Computed values

[LAK] MoLi2NaO4 (I-4, No. 82): largest spin moment on one atom = 0.718 μB
[r2SCAN meta-GGA] AlCd2AgSe4 (Cm, No. 8): volume = 26.8 Å³/atom
[SCAN+rVV10] BiSe2 (Ibam): density of states within about 0.4 eV of the Fermi level = 0.255 states/eV per atom
[DFT (PBEsol)] AgNi2Mo (P4/mmm, No. 123): density of states within about 0.2 eV of the Fermi level = 0.685 states/eV per atom, mean Fermi velocity = 4.354 10⁵ m/s
[PET-OMat-S (machine-learned potential)] AuPdPt2Mg4 (R-3m, No. 166): lowest optical phonon at the zone centre (negative if imaginary) = 61.88 cm⁻¹
[HSE06 hybrid DFT] CoAg2SiTe4 (I-42m, No. 121): largest spin moment on one atom = 2.500 μB
[BEEF-vdW] TiTa (P4/nmm, No. 129), (100) biaxial strain, ε = -1.5%: density of states within about 0.2 eV of the Fermi level = 1.925 states/eV per atom, mean Fermi velocity = 3.192 10⁵ m/s, energy relative to the unstrained cell = 4.138 meV/atom, mean in-plane stress, positive in tension = -2.120 GPa
[r2SCAN meta-GGA] PtRu9 (P-6m2, No. 187), shear strain of +3.6% between the [1-100] and [11-20] directions: density of states within about 0.2 eV of the Fermi level = 0.846 states/eV per atom, energy relative to the unstrained cell = 10.06 meV/atom, shear stress = 6.613 GPa
[PET-MAD-S 1.6 (machine-learned potential)] Lu4CSeS (Imma, No. 74): energy of formation = -1.31 eV/atom
[r2SCAN meta-GGA] TiYF6 (Fm-3m, No. 225), (110) biaxial strain, ε = +1%: net moment = 0.12 μB/atom
[DFT-LDA] AlNiCoNb (P-43m, No. 215): spin polarisation near the Fermi level = -16.44 %, largest spin moment on one atom = 1.026 μB
[DFT (PBEsol)] Zn2Al2N2SO (Pm): mean distance from the Al site to its 3 nearest neighbours = 1.865 Å
[DFT-LDA] NiCaO (P4_2/mmc, No. 131): energy of formation = -1.62 eV/atom
[HSE06 hybrid DFT] HfN (P6_3/mmc, No. 194), initial symmetry P63/mmc: volume = 11.6 Å³/atom; vs experiment: HfN (Fm-3m): volume 11.53 Å³/atom (diffraction)
[LAK] orthorhombic AlAgO2: mean electron mass = 0.39 m_e
[DFT (PBEsol)] Al3InAs4 (Cmmm, No. 65): density of states within about 0.4 eV of the Fermi level = 0.431 states/eV per atom, energy relative to the I4/mmm order = -13.97 meV/atom